First-principles data

Au2 Bi1 In3 (space group R3m) by PET-OMAD-S (machine-learned potential) -> elastic tensor component C$_{44}$ 12.59 GPa
cubic perovskite BaTiO$_3$ by r2SCAN meta-GGA -> mean atomic volume 12.9 A^3/atom; vs experiment: volume = 13.14 Å³/atom (298 K, diffraction)
SnSi4Ge5 (space group I-4), +2% uniaxial strain along [100] by DFT (PBEsol) -> hole eff. mass (directional harmonic avg.) 0.111 m_0, E(ε) − E(0) 2.936 meV atom⁻¹, tension-positive uniaxial stress 2.130 GPa
Hg1 Sn1 Te3 Zn1 (space group Imm2) by DFT (PBEsol) -> density 6.058 g/cm^3, mean nearest-neighbour distance 2.776 Å, lattice parameter a 4.488 Å, lattice constant b 4.526 Å, length of lattice vector c 20.71 Å, avg. NN distance at the Sn site (4 neighbors) 3.067 Å